Calculated properties

BeBaAsH (space group #156); SCAN+rVV10; calculated bandgap: 1.74 eV
Mn2YSiP (space group #107); r2SCAN meta-GGA; formation energy per atom: -0.84 eV/atom
TaLi3S4 (space group #215); r2SCAN meta-GGA (remark: doubtful); electron effective mass m*: 1.86 m_0
Ca2CN2I2 (space group C2/m); HSE06+BSE; Eb^exc of the direct-exciton ground state: 0.671 eV; lowest bright exciton energy: 4.421 eV; refractive index at λ = 589 nm from the Bethe–Salpeter equation: 2.079
Mn5NiSn2N2 (space group I4/mmm); SevenNet-l3i5 (machine-learned potential); isotropic shear modulus μ (Hill approximation): 66.79 GPa; E_Hill: 180.0 GPa; Γ-point frequency of the computational cell's topmost phonon branch: 599.0 cm^-1; Poisson's ratio (Voigt–Reuss–Hill average): 0.347; speed of sound (longitudinal, polycrystalline): 5.836 km/s; transverse elastic wave velocity in the polycrystal: 2.823 km/s
PbGe5 (space group #186); PET-OMAD-S (machine-learned potential) (remark: without LO-TO splitting); ω_max(Γ): 255 cm^-1
PdPtTi (space group #129); HSE06 hybrid DFT; calculated bandgap: 0.00 eV
hexagonal Be3N2, (0001) in-plane biaxial strain of +2.4%; DFT-LDA; mean atomic volume: 6.8 Å³/atom; vs lab value: unstrained Be3N2 (Ia-3): volume 6.75 Å³/atom (diffraction)
V2SrO6 (space group #12); SCAN0; calculated bandgap: 5.48 eV
In3AlP4 (space group P-4m2); PET-OMat-S (machine-learned potential); formation energy per atom: -0.32 eV/atom
ordered Mg0.6Zn0.4Se (space group #166); MACE-MPA-0 (machine-learned potential); isotropic shear modulus μ (Hill approximation): 32.96 GPa; E_Hill: 84.69 GPa; elastic stiffness c11: 113.6 GPa; elastic stiffness c12: 45.40 GPa; elastic stiffness c13: 38.42 GPa; elastic stiffness c33: 119.1 GPa
Al3PtRu2 (space group #65); HISS+SOC; N(E) within ~0.2 eV of EF: 0.151 states/eV per atom
Pt3Pd3Co2 (space group #69); optB86b-vdW+SOC; N(E) within ~0.4 eV of EF: 1.431 states/eV per atom; maximum site-projected spin moment: 1.943 μ_B; maximum absolute m_orb over all atomic sites: 0.110 μ_B
GaPt2CaSi (space group #107); AM05; formation energy per atom: -0.87 eV/atom
Y2C electride, under +4.5% shear between [11-20] and [1-100]; HISS (remark: without LO-TO splitting); ω_max(Γ): 423 cm^-1
SnGe2Br6 (space group #12); r2SCAN+rVV10; mean atomic volume: 30.8 Å³/atom